{"formula": "L12 Fe₃Ge", "case": "-1.6% biaxial strain in the (001) plane", "xc": "SevenNet-l3i5 (machine-learned potential)", "remark": "without LO-TO splitting", "highest zone-center phonon [cm⁻¹]": 201}
{"formula": "Mg₂Pt", "sg": "I4/mcm, no. 140", "xc": "DFT (PBEsol)", "resistivity from phonons at 300 K (in the basal plane) [μΩ cm]": 7.138, "resistivity from phonons at 300 K (along c) [μΩ cm]": 12.08, "electron-phonon coupling constant λ": 0.194, "electrons' mean free path at 300 K [nm]": 19.68}
{"formula": "Ta2PtAl3", "sg": "R-3m", "xc": "EAM (force field)", "remark": "doubtful: it relaxed to a cell whose proportions differ from the given one's by over 8%", "elastic constant C44 [GPa]": 33.57, "Poisson's ratio (Hill average)": 0.387, "longitudinal speed of sound in a polycrystal [km/s]": 4.099, "transverse speed of sound in a polycrystal [km/s]": 1.761, "elastic Debye temperature [K]": 231.0}
{"formula": "CoIrNbRu", "sg": "Pmmm, no. 47", "xc": "HSE06 hybrid DFT", "remark": "doubtful: it includes the strain energy of another functional's geometry", "formation energy [eV per atom]": -0.26}
{"formula": "TlAgS", "sg": "P-6m2", "xc": "MACE-MPA-0 (machine-learned potential)", "bulk modulus [GPa]": 38}
{"formula": "Cl₂F₄PtRb₂", "sg": "I4/mmm, no. 139", "case": "on the lattice of Cs2PtF4Cl2", "xc": "DD-RSH-CAM", "calculated smallest direct gap [eV]": 6.411}
{"formula": "Cu₄Si₂Zr₃", "sg": "P6̄2m, no. 189", "xc": "optB88-vdW", "volume [Å³ per atom]": 15.7, "observed": "volume = 15.55 Å³/atom (diffraction)"}
{"formula": "monoclinic O₃W", "sg": "P2₁/c, no. 14", "case": "-3% uniaxial strain along [100]", "xc": "B3LYP", "remark": "doubtful", "calculated band gap [eV]": 3.36, "observed": "unstrained O3W (P21/c): band gap = 2.7 eV (indirect)"}
{"formula": "ordered AgGa₀.₅Al₀.₅O₂", "sg": "P3̄m1, no. 164", "xc": "r2SCAN meta-GGA", "calculated smallest direct gap [eV]": 2.712}
{"formula": "SrGeNb2O8", "sg": "C2/m", "xc": "CHGNet 0.3.0 (machine-learned potential)", "shear modulus (Hill average) [GPa]": 20.32, "Young's modulus (Hill average) [GPa]": 53.13, "Poisson's ratio (Hill average)": 0.307, "longitudinal speed of sound in a polycrystal [km/s]": 4.190, "transverse speed of sound in a polycrystal [km/s]": 2.210, "elastic Debye temperature [K]": 293.4}
{"formula": "Ti2Mo", "sg": "P4/mmm", "xc": "mBEEF", "volume [Å³ per atom]": 16.0}
{"formula": "CGaTi₃", "sg": "Cmcm, no. 63", "case": "-1.6% uniaxial strain along [001]", "xc": "MACE-MPA-0 (machine-learned potential)", "lowest optical phonon at the zone centre (negative if imaginary) [cm⁻¹]": 116.5}
{"formula": "CoRuSc₂", "sg": "Fm3̄m, no. 225", "xc": "PBEsol+DMFT", "largest lasting moment of a d shell in the paramagnet [μB]": 0.179, "largest instantaneous moment of a d shell [μB]": 1.421, "mass enhancement of the quasiparticles": 1.190}
{"formula": "CrMo3Ru2", "sg": "R-3m", "xc": "HSE06 hybrid DFT", "density of states within about 0.4 eV of the Fermi level [states/eV per atom]": 0.538, "shear modulus (Hill average) [GPa]": 121.3, "Young's modulus (Hill average) [GPa]": 317.9, "highest zone-centre vibration of the computed cell [cm⁻¹]": 396.8, "energy of mixing from Cr2Ru and Mo2Ru in the Fd-3m structure [meV/atom]": 6.043, "Poisson's ratio (Hill average)": 0.310}
{"formula": "Au₃Se₂TaTe₂", "sg": "Cmm2, no. 35", "xc": "TASK", "calculated band gap [eV]": 1.45}
{"formula": "ZrTiTe4", "sg": "P2/m", "xc": "vdW-DF3-opt1", "density of states within about 0.4 eV of the Fermi level [states/eV per atom]": 0.459}
{"formula": "PdS₄Si", "sg": "C2/m, no. 12", "xc": "rVV10", "volume [Å³ per atom]": 19.1}
{"formula": "AsGeNi₂Y", "sg": "I4mm, no. 107", "xc": "PET-OMat-S (machine-learned potential)", "bulk modulus [GPa]": 114}
{"formula": "K4H2ClBr", "sg": "P2/m", "xc": "r2SCAN meta-GGA", "shortest distance from K to its first shell of neighbours [Å]": 2.915, "longest distance from K to its first shell of neighbours [Å]": 3.201}
{"formula": "GaMoNi", "sg": "I4mm, no. 107", "case": "on the lattice of TaNiGa", "xc": "r2SCAN meta-GGA", "density of states within about 0.2 eV of the Fermi level [states/eV per atom]": 0.642, "mean Fermi velocity [10⁵ m/s]": 3.704, "Drude plasma energy (mean over directions) [eV]": 4.675, "Drude plasma energy (in the basal plane) [eV]": 5.048, "Drude plasma energy (along c) [eV]": 3.820, "resistivity times mean free path, ρλ (mean over directions) [10⁻¹⁶ Ω m²]": 10.36}
{"formula": "GaGe₂LaTi", "sg": "I4̄m2, no. 119", "xc": "HSE06 hybrid DFT", "calculated band gap [eV]": 0.00}
{"formula": "O₁₁Sb₂Ti₄", "sg": "C2/m, no. 12", "xc": "MACE-MPA-0 (machine-learned potential)", "highest zone-centre vibration of the computed cell [cm⁻¹]": 878.9}
{"formula": "CaCdPH", "sg": "R-3m", "xc": "HSE06 hybrid DFT", "formation energy [eV per atom]": -0.65}
{"formula": "ordered Ga₀.₅Al₀.₅BAs₂", "sg": "Amm2, no. 38", "xc": "vdW-DF2", "volume [Å³ per atom]": 19.8}
{"formula": "ordered Sr₀.₇₅Ca₀.₂₅Cl₂", "sg": "Pm3̄m, no. 221", "xc": "rVV10", "electron effective mass [electron masses]": 0.49}
{"formula": "BiSTe", "sg": "C2/m, no. 12", "xc": "PET-OMAD-S (machine-learned potential)", "bulk modulus [GPa]": 29}
{"formula": "ordered CaCd₀.₅Zn₀.₅Se₂", "sg": "R3m, no. 160", "xc": "PET-MAD-S 1.6 (machine-learned potential)", "volume [Å³ per atom]": 30.4}
{"formula": "Co₄NiPt", "sg": "P6/mmm, no. 191", "case": "at 3 GPa", "xc": "HSE06 hybrid DFT", "density of states within about 0.2 eV of the Fermi level [states/eV per atom]": 0.361, "spin polarisation near the Fermi level [%]": -41.51, "largest spin moment on one atom [μB]": 2.221}
{"formula": "B₄Ni₃Rh₃Sc₂", "sg": "Cmmm, no. 65", "xc": "HISS", "volume [Å³ per atom]": 11.3}
{"formula": "InRu₂W", "sg": "P4/mmm, no. 123", "xc": "optB86b-vdW", "density of states within about 0.2 eV of the Fermi level [states/eV per atom]": 0.830, "mean Fermi velocity [10⁵ m/s]": 4.537}
{"formula": "Se₆TeZn₇", "sg": "R3m, no. 160", "xc": "MACE-MPA-0 (machine-learned potential)", "lowest optical phonon at the zone centre (negative if imaginary) [cm⁻¹]": 25.22}
{"formula": "F₄Si", "sg": "I4̄3m, no. 217", "case": "at 4 GPa", "xc": "rVV10", "volume [Å³ per atom]": 12.6, "observed": "F4Si (I-43m) at ambient pressure: volume = 15.83 Å³/atom (diffraction)"}